Computed values

| formula | symmetry | system | functional | remark | result | measured |
|---|---|---|---|---|---|---|
| Ba$_2$O$_6$TiZr | P4mm, tetragonal | - | DFT (PBE) | - | lowest Γ-point phonon frequency excluding acoustic modes (imaginary reported as negative) -306.2 cm-1; mean clamped-ion dielectric constant 5.662; static refractive index n(0) averaged over directions 2.380 | - |
| GeIrPtSi | Pm, monoclinic | - | DFT (PBEsol) | - | V/N 15 Å^3/atom | - |
| 2H-silver gallate | P6$_3$/mmc, hexagonal | -1.2% biaxial strain in the (0001) plane | HSE06@PBE | - | calculated band gap 1.8 eV | unstrained AgGaO2 (β, cristobalite type): band gap = 2.18 eV |
| MoReS$_6$W | - | 2D form, +2.4% uniaxial strain in its plane, at right angles to a shortest lattice vector, other dimensions held | r2SCAN meta-GGA | - | average DOS within approximately ±0.2 eV of the Fermi level 0.371 states/eV per atom; E(ε) − E(0) 5.780 meV per atom; σ$_{2D}$ (uniaxial, tensile positive) 2.718 N/m | - |
| STe$_3$Zn$_4$ | P$\bar{4}$3m, cubic | -2.4% biaxial strain in the (001) plane | HSE06@PBE | - | calculated smallest valence-to-conduction band gap at the same k-point 1.935 eV | - |
| GaAlP2 | P-4m2 | - | DFT (PBEsol) | - | V/N 20 Å^3/atom | - |
| Ge$_7$Si$_3$ | R3m, rhombohedral | +3% uniaxial strain along [0001] | GFN1-xTB (tight binding) | doubtful: the gap is so narrow that the bands may be crossed or inverted | calculated band gap 0.1 eV | - |
| MgSe$_2$Sr | R$\bar{3}$m, rhombohedral | -0.75% biaxial strain in the (0001) plane | PBEsol+D3 | - | lowest Γ-point phonon frequency excluding acoustic modes (imaginary reported as negative) 123.4 cm-1 | - |
| Co$_4$CuNi$_3$ | Pmmm, orthorhombic | +3% uniaxial strain along [010] | r2SCAN+rVV10 | - | average DOS within approximately ±0.2 eV of the Fermi level 0.651 states/eV per atom; spin polarisation in the vicinity of the Fermi level -58.60 %; largest on-site spin moment 1.966 μB | - |
| C$_4$Si$_3$Ti | P3m1, trigonal | - | DFT (PBE) | - | hole effective mass (harmonic mean over directions) 0.624 mₑ | - |
| NbSi$_4$TiW$_2$ | Pmm2, orthorhombic | - | r2SCAN meta-GGA | - | formation enthalpy -0.2 eV per atom | - |
| NaCl-type magnesium selenide | - | -1.2% biaxial strain in the (111) plane | DFT (PBEsol) | without LO-TO splitting | highest Γ-point phonon frequency 200 cm-1 | - |
| Cu2NiSn | F-43m | - | DFT (PBEsol) | - | unit cell dimension a 5.968 angstrom; density 9.514 g/cc; mean NN distance 2.584 angstrom | - |
| ZnCo2Ge | Fm-3m | - | DFT (PBEsol) | - | formation enthalpy -0.2 eV per atom | - |
| CoCu$_3$ | Imm2, orthorhombic | - | revTPSS | - | net spin moment 0.3 Bohr magnetons per atom | - |
| AlBC$_2$Na$_2$ | P$\bar{6}$m2, hexagonal | at 4 GPa | DFT (PBEsol) | without LO-TO splitting | highest Γ-point phonon frequency 997 cm-1 | - |
| MgCd2SnO4 | Amm2 | -2% uniaxial strain along [010] | LAK | - | hole effective mass (harmonic mean over directions) 0.627 mₑ | - |
| cobalt dichloride (CoCl$_2$) | - | 2D form, -1.5% uniaxial strain along a shortest lattice vector | PW91 | - | EA 6.1 eV | - |
| Pb$_2$Se$_6$SnTi | Pmm2, orthorhombic | - | DFT (PBE) | - | formation enthalpy -0.5 eV per atom | - |
| CHf$_4$P$_4$ | I4/mmm, tetragonal | -2.4% biaxial strain in the (001) plane | DFT (PBEsol) | - | V/N 23 Å^3/atom | - |
| As$_2$BaCoMn | I$\bar{4}$m2, tetragonal | - | DFT (PBE) | doubtful | formation enthalpy -0.6 eV per atom | - |
| Tl5VF9 | Pmc21 | - | PBE+U | - | V/N 21 Å^3/atom | - |
| In3PSb2 | I4/mmm | +1.6% uniaxial strain along [001] | PET-OMAD-S (machine-learned potential) | - | V/N 25 Å^3/atom | - |
| silver lead diphosphate (Ag$_2$PbP$_2$O$_7$) | P$\bar{1}$, triclinic | -3% uniaxial strain along [100], other dimensions held | DFT (PBEsol) | - | effective mass of electrons 1.34 mₑ | - |
| GaN$_5$Sc$_3$Y | Cm, monoclinic | - | DFT (PBE) | - | calculated band gap 0.4 eV | - |
| cubic perovskite lead metastannate | Pm$\bar{3}$m, cubic | started as Pmmm | DFT (PBE) | - | energy per atom referenced to the Pm$\bar{3}$m structure 0.00 meV per atom | - |
| CuSSeV | Pmm2, orthorhombic | +1% biaxial strain in the (001) plane | PET-OMat-S (machine-learned potential) | - | E(ε) − E(0) 0.708 meV per atom; average in-plane normal stress (+ tensile, − compressive) 0.570 GPa | - |
| tungsten telluride (WTe$_2$) | - | 2D form, -1.6% uniaxial strain in its plane, at right angles to a shortest lattice vector | DFT (PBE) | - | calculated band gap 1.1 eV | - |
| Ba2TiPbO6 | P4/mmm | - | SevenNet-0 (machine-learned potential) | - | formation enthalpy -2.4 eV per atom | - |
| 2H-zinc(II) selenide | - | - | revPBE+D3(BJ) | - | V/N 22 Å^3/atom | volume = 22.39 Å³/atom (diffraction) |
| wurtzite magnesia | P6$_3$mc, hexagonal | +0.8% uniaxial strain along [0001] | DFT (PBEsol) | - | average Poisson strain -0.261 % | - |
| RuFe2Ni | P4/mmm | - | CHGNet 0.3.0 (machine-learned potential) | - | V/N 12 Å^3/atom | - |